Simulation summary

Within PBEsol, O₃PbS (P2₁/m) is found to have a volume of 14.5 Å³/atom. Experimentally, it has a volume of 14.77 Å³/atom (diffraction).